DFT results

Compound	Symmetry	Case	Functional	Remark	Result	observed
La7Bi2SbN2	I4/mmm	-	r²SCAN+D4	-	density of states within about 0.4 eV of the Fermi level 0.724 states/eV per atom	-
ordered MoS$_{0.5}$SeTe$_{0.5}$	Cm	2D slab, layer count 2	HISS	-	computed band gap 1.7 eV	-
LaH$_2$Br	C2/m	-	rev-vdW-DF2	-	volume 18 Å³/atom	-
Nb3MoAl2C2	P3m1	(11-20) surface, 7.7 Å film	N12	doubtful: it includes the strain energy of another functional's geometry	surface energy 2.9 J/m2	-
TaIr$_2$	-	(010)-cut slab, thickness: approx. 12 Å	DFT (PBEsol)	-	lattice constant a 3.854 Å; lattice constant b 3.910 Å; mean distance to the nearest neighbour 2.710 Å; height between the outermost atoms 9.813 Å	-
Sc$_8$C$_3$NS$_3$	R$\bar{3}$m	-	hybrid DFT (HSE06)	-	density of states within about 0.4 eV of the Fermi level 0.204 states/eV per atom	-
L12 Pt$_3$In	Pm$\bar{3}$m	Ir dopant on a Pt site, substitution level 1/24	PET-MAD-S 1.6 (machine-learned potential)	-	substitution energy 0.9 eV	-
Ba2VO4	I4/mmm	(001) surface, 6.6 Å film	DFT-LDA	-	surface energy 0.6 J/m2	-
PtPd2Ag6	C2/m	(100) surface, 12.7 Å film	DFT (PBEsol)	-	computed band gap 0.0 eV	-
Ir2BiAsS2	P21	-	hybrid DFT (HSE06)	-	mean distance from Bi to its 4 nearest neighbours 2.598 Å; mean distance from As to its 4 nearest neighbours 2.457 Å	-
delafossite ScCuO$_2$	R$\bar{3}$m	-	DFT (PBEsol)	-	computed band gap 2.2 eV	optical gap 3.88 eV (3-layer polytype, powder, UV-vis absorption spectra)
SrRhZn	Pnma	(010)-oriented surface, 9.0-Å-thick slab	hybrid DFT (HSE06)	doubtful: it includes the strain energy of another functional's geometry	surface energy 0.7 J/m2	-
CaMg5Ga2	Immm	-	hybrid DFT (HSE06)	-	density of states within about 0.4 eV of the Fermi level 0.321 states/eV per atom	-
L10 NbIr	-	Sb dopant on an Ir site, substitution level 1/16	r²SCAN+SOC	doubtful: it includes the strain energy of another functional's geometry	substitution energy 0.7 eV	-
GeO$_2$ (germanium dioxide)	-	(001)-cut slab, ~10 Å thick, outermost O replaced by Te	HSEsol	-	ionization energy 6.1 eV	-
Co$_2$Pd$_2$Ni	I4mm	(110)-oriented surface, 5.5-Å-thick slab	DFT (r2SCAN)	-	mean distance to the nearest neighbour 2.437 Å; distance between the film's outermost nuclei 4.002 Å; shortest distance between two atoms 2.335 Å	-
Ca$_2$Pt$_4$GaSi$_3$	C222	Al dopant on a Si site (5-fold site), substitution level 1/9	hybrid DFT (HSE06)	-	density of states within about 0.4 eV of the Fermi level 0.371 states/eV per atom	-
zinc-blende indium antimonide	-	Gd dopant on an In site, substitution level 1/16	PBEsol+U+SOC	-	net spin moment of the cell 7.07 μB; largest spin moment on one atom 6.902 μB; largest orbital moment on one atom, in size 0.010 μB	-
ordered ZrPtGa$_{0.5}$Al$_{0.5}$	P$\bar{6}$m2	neutral Ga on the Zr site, 36-atom supercell	r²SCAN+SOC	doubtful: the cells may differ in a second way, such as a distortion that only some of them made, so their differences needn't come from the stated change	density of states within about 0.4 eV of the Fermi level 0.563 states/eV per atom	-
RhAsTe	P213	(001) surface, 6.2 Å film	vdW-DF-cx	-	ionization energy 4.8 eV	-
Sc6Si2Te3Se	P-1	neutral Te vacancy (site 1 of 2), 36-atom cell	r²SCAN+SOC	-	density of states within about 0.4 eV of the Fermi level 0.407 states/eV per atom	-
IrRhCoAl$_3$	P4mm	(110)-oriented surface, 8.3-Å-thick slab	DFT (PBEsol)	-	computed band gap 0.0 eV	-
Ce$_2$S$_3$O	Pn$\bar{3}$m	-	mTASK	-	mean electron mass 3.18 m_e	-
ZrPS	P4/nmm	(100) surface, 5.3 Å film	DFT (PBEsol)	-	work function 4.1 eV	-
Li3As	Immm	-	DFT (r2SCAN)	-	lattice constant a 4.321 Å; lattice constant b 4.322 Å; lattice constant c 6.102 Å; density 2.790 g/cm³; mean distance to the nearest neighbour 2.645 Å; mean distance from As to its 8 nearest neighbours 2.645 Å	Li3As (Na3As type, P63/mmc): density 2.42 g/cm³
Zr$_4$Fe$_3$RuCo$_{16}$	P$\bar{4}$3m	-	SOGGA11	-	density of states within about 0.4 eV of the Fermi level 1.387 states/eV per atom; spin polarisation near the Fermi level -53.99 %; largest spin moment on one atom 2.787 μB	-
YSbS3	P21/m	-	hybrid DFT (HSE06)	doubtful	mean electron mass 0.77 m_e	-
Hf$_3$Ta$_2$NbC$_6$	P3m1	Ti dopant on a Hf site (site 2 of 3), substitution level 1/9	DFT (r2SCAN)	-	density of states within about 0.4 eV of the Fermi level 0.240 states/eV per atom	-
Ti$_2$GaN	R3m	(11$\bar{2}$0)-oriented surface, 5.9-Å-thick slab	hybrid DFT (HSE06)	-	computed band gap 0.0 eV	-
CaV2O6	C2/m	Ta substituting for Ca, 25% Ta	DD-r²SCANH	-	net spin moment of the cell 3 μB; largest spin moment on one atom 0.765 μB	-
In4AlP5	I-4m2	(100) surface, 8.2 Å film	DFT (r2SCAN)	-	electron affinity 3.9 eV	-
ordered In$_{0.5}$Al$_{0.5}$S	I4/mcm	(100)-oriented surface, 11.7-Å-thick slab	SCAN+rVV10	-	work function 5.3 eV	-